First-principles data

Q: What does PET-OMAD-S (machine-learned potential) give for rock-salt TiN (Fm-3m) (+1.5% biaxial strain in the (001) plane, other dimensions held)?
A: The total energy per atom referenced to zero strain is 9.015 meV per atom and the mean in-plane stress σ_∥ (positive = tensile) is 9.902 GPa.

Q: What does r2SCAN give for CsFe4O5F (C2/m)?
A: The net magnetization is 0.00 μB per atom.

Task: estimate the PET-OMat-S (machine-learned potential) result for epsilon-TiH₂ (I4/mmm) ((110) biaxial strain, ε = -0.5%) (remark: without LO-TO splitting).
Answer: maximum zone-center phonon frequency (no LO-TO splitting) 1319 cm-1

Task: estimate the PBEsol result for KCaF3 (Pm-3m).
Answer: mean atomic volume 17.2 Å3/atom

Q: What does r2SCAN give for Sn₃PbGe₄Si₄ (Cm) (remark: doubtful: the gap is so narrow that the bands may be crossed or inverted)?
A: The calculated direct band gap is 0.072 eV.

Task: estimate the PBEsol result for HInO₂ (Pmn2₁) ((001) biaxial strain, ε = -2.4%).
Answer: electron band mass 0.23 m_e

Task: estimate the GFN1-xTB (tight binding) result for WMo₃S₃Se₅ (P3m1) ((0001) biaxial strain, ε_∥ = +3%, ε_⊥ = 0).
Answer: hole eff. mass (directional harmonic avg.) 1.224 m_e, total energy per atom referenced to zero strain 17.93 meV per atom and mean in-plane stress σ_∥ (positive = tensile) 4.831 GPa

Task: estimate the PBEsol result for CuAu-I Al₀.₅In₀.₅As (under uniaxial strain of +0.8% in the [110] direction).
Answer: frequency of the lowest Γ-point optical mode (negative values denote imaginary frequencies) 68.17 cm-1

Task: estimate the PBEsol result for Ta₂O₅ (Pmmn) ((001) biaxial strain, ε = +0.75%).
Answer: largest Ta–ligand distance in the first coordination shell 2.211 angstrom and perpendicular strain ε_⊥ along the (001) normal -0.113 %

Task: estimate the PBE result for CuS (P42/mmc) (+1% uniaxial strain along [110]).
Answer: cell parameter a 3.502 angstrom, lattice parameter c 5.996 angstrom, ρ 4.318 g/cm3, average nearest-neighbor distance ⟨d_NN⟩ 2.305 angstrom, minimum distance from Cu to its nearest neighbors 2.305 angstrom and largest Cu–ligand distance in the first coordination shell 2.305 angstrom
In the lab, unstrained CuS (P63/mmc) shows a density of 4.68 g/cm³.

Q: What does PBE give for TaTiSi₂ (Cmmm) ((010) biaxial strain, ε = +1.6%)?
A: The frequency of the lowest Γ-point optical mode (negative values denote imaginary frequencies) is 43.13 cm-1.

Task: estimate the PET-OMAD-S (machine-learned potential) result for Hg₃STe₂ (P3m1) (under uniaxial strain of +1.5% in the [0001] direction).
Answer: total energy per atom referenced to zero strain 1.269 meV per atom and σ (uniaxial, tension positive) 0.853 GPa

Q: What does PET-MAD-S 1.6 (machine-learned potential) give for SrPSe₃ (P2₁/c) ((001) biaxial strain, ε = +1.5%)?
A: The mean atomic volume is 27.8 Å3/atom.
In experiments on unstrained SrPSe3 (P21/c), the volume is 26.68 Å³/atom (diffraction).

Task: estimate the Tersoff (force field) result for CSi₇ (R3) ((0001) biaxial strain, ε = +1.6%).
Answer: total energy per atom referenced to zero strain 4.695 meV per atom and mean in-plane stress σ_∥ (positive = tensile) 2.994 GPa

Task: estimate the PBEsol result for corundum-type In₂O₃ (R-3c) ((11-20) biaxial strain, ε = +2%).
Answer: mean atomic volume 13.1 Å3/atom
Measurements on unstrained In2O3 (R-3c) find a volume of 12.61 Å³/atom (diffraction).

Task: estimate the HSEsol result for HgZn₃S₃Te (Cm).
Answer: calculated E_g 0.83 eV

Task: estimate the PW91 result for Sr₂ZrHfO₆ (P4/mcc) (remark: doubtful).
Answer: hole eff. mass (directional harmonic avg.) 2.708 m_e

Q: What does PBE give for PbSi₃Ge₄ (P3m1)?
A: The ρ is 4.952 g/cm3, the average nearest-neighbor distance ⟨d_NN⟩ is 2.469 angstrom, the cell parameter a is 4.065 angstrom, the lattice parameter c is 13.64 angstrom and the average of the 4 shortest interatomic distances from the Pb site is 2.685 angstrom.

Q: What does PBEsol give for PbAl₂HfO₆ (P4/mmm)?
A: The frequency of the lowest Γ-point optical mode (negative values denote imaginary frequencies) is -221.3 cm-1.

Task: estimate the PET-MAD-S 1.6 (machine-learned potential) result for ZrMoCS (P-6m2) (-0.5% biaxial strain in the (0001) plane).
Answer: total energy per atom referenced to zero strain 0.622 meV per atom and mean in-plane stress σ_∥ (positive = tensile) -1.383 GPa

Task: estimate the r2SCAN result for zinc-blende SiGe (F-43m).
Answer: mean atomic volume 21.3 Å3/atom

Task: estimate the LDA result for Pb2FeCoO6 (Fm-3m) (at 12 GPa).
Answer: calculated E_g 0.00 eV

Task: estimate the PBE result for Na₂AgBi₃S₆ (C2/m) ((001) biaxial strain, ε = +0.5%).
Answer: electron band mass 0.24 m_e

Task: estimate the PBE+D3 result for Al₄Te₂SeS (P3m1) ((0001) biaxial strain, ε = -3%).
Answer: calculated E_g 0.68 eV